Computed values

Within DFT (PBE), a nanosheet of GeBiSbS4 (remark: doubtful) is found to have a CBM depth below vacuum of 5.81 eV.

TiTaO4 (Cmmm) (+1% biaxial strain in the (100) plane, other dimensions held) was studied in DFT-LDA, where its magnetic moment per atom equals 0.06 Bohr magnetons per atom.

fluorite-type SiO2 (Fm-3m) was studied in rSCAN, where its atomic volume equals 7.7 Å^3/atom. Measurements on SiO2 (P3121) find a volume of 12.58 Å³/atom (diffraction).

Within vdW-DF-cx, ordered Hg0.5Zn0.5O (P3m1, No. 156) is found to have an enthalpy of formation of -1.07 eV per atom.

S (P3121, No. 152) (under biaxial strain of +1.6% in the (11-20) plane) was studied in PET-OMat-S+D3(BJ) (machine-learned potential) (remark: without LO-TO splitting), where its highest-frequency Γ mode without LO–TO splitting equals 452 cm⁻¹. When unstrained S (orthorhombic (rhombic), Fddd) is measured, the highest zone-centre phonon is 477 cm⁻¹ (100 K, Raman-active Ag internal mode, Raman scattering).

Ru (Fm-3m, No. 225) was studied in DFT (PBE) (remark: doubtful: it includes the strain energy of another functional's geometry), where its energy with respect to the hexagonal close-packed structure equals 120.9 meV atom⁻¹.

CoPdNi (P3m1) was studied in PW91, where its average DOS within approximately ±0.2 eV of the Fermi level equals 1.253 states/eV per atom, its avg. Fermi velocity v_F equals 2.942 10⁵ m/s, its spin polarization near the Fermi level equals -72.17 % and its highest spin magnetic moment among all atomic sites equals 1.869 Bohr magnetons.

MnSrOF4 (Fdd2, No. 43) was studied in PBE+U, where its highest spin magnetic moment among all atomic sites equals 2.870 Bohr magnetons.

MgSiP2 (R-3m, No. 166) was studied in DFT (PBE), where its enthalpy of formation equals -0.22 eV per atom.

Bi2MnNiO6 (P21/c) was studied in DFT (r2SCAN), where its highest spin magnetic moment among all atomic sites equals 3.000 Bohr magnetons.

TiN (under biaxial strain of +2% in the (001) plane) was studied in rSCAN, where its lowest optical-branch frequency at the BZ center (negative for an imaginary mode) equals 458.5 cm⁻¹.

Within DFT (PBE), Sn4ZnPdY2 (P4/mmm, No. 123) (lattice parameters set to Y2PdCdSn4 values) is found to have an average DOS within approximately ±0.2 eV of the Fermi level of 0.440 states/eV per atom.

Within r²SCAN+rVV10, a nanosheet of CdTeMoO6 is found to have a computed E_g of 3.58 eV.

CoLiPO4 (Pnma, No. 62) (+1.5% uniaxial deformation along [010]) was studied in SevenNet-0 (machine-learned potential), where its elastic strain energy equals 0.694 meV atom⁻¹ and its tension-positive uniaxial stress equals 1.429 GPa.

Within DFT (r2SCAN), LaPdAl3 (I4mm) is found to have an average DOS within approximately ±0.2 eV of the Fermi level of 0.458 states/eV per atom.

Within MACE-MPA-0 (machine-learned potential), Na3Bi2PS6 (P-3m1) is found to have an atomic volume of 22.7 Å^3/atom.

RhFe3N (Pm-3m, No. 221) (under biaxial strain of +0.8% in the (111) plane) was studied in DFT (PBE), where its magnetic moment per atom equals 1.47 Bohr magnetons per atom. In experiments on unstrained RhFe3N (Pm-3m), the net moment is 1.66 μB/atom (from the saturation magnetisation).

Within DFT-LDA, hexagonal GeSb2Te4 (R-3m, No. 166) is found to have an enthalpy of formation of -0.10 eV per atom. As measured, GeSb2Te4 (R-3m) has a formation enthalpy of -79.14 kJ/mol (layered tetradymite-like, 298 K, silver-saturated, extrapolated from 455-505 K, EMF of galvanic cells).

Sn2Ti2S7Se (P3m1, No. 156) (+2.4% uniaxial deformation along [1-100]) was studied in PBE+D3(BJ), where its mean transverse strain ε_trans equals -0.520 %.

ZnHg2STe2 (P3m1, No. 156) was studied in PET-OMat-S (machine-learned potential), where its incompressibility equals 39 GPa.

Within DFT (PBEsol), Ge5SSe2Te2 (Cm, No. 8) is found to have a computed E_g of 0.25 eV.

akimotoite (MgSiO3) (+2% uniaxial deformation along [0001]) was studied in HSE06@PBE, where its computed E_g equals 7.84 eV. Experimentally, unstrained MgSiO3 (enstatite, Pbca) has a band gap of 8.8 eV (300 K, normal-incidence specular reflectance).

Sn3Ge2SiN8 (C2/m) (+2% uniaxial strain along [001]) was studied in PET-OMat-S (machine-learned potential), where its atomic volume equals 11.7 Å^3/atom.

Within PBE+D3(BJ), ordered In0.25Ga0.75Te (P3m1, No. 156) (under biaxial strain of +1.6% in the (0001) plane) is found to have an atomic volume of 31.6 Å^3/atom.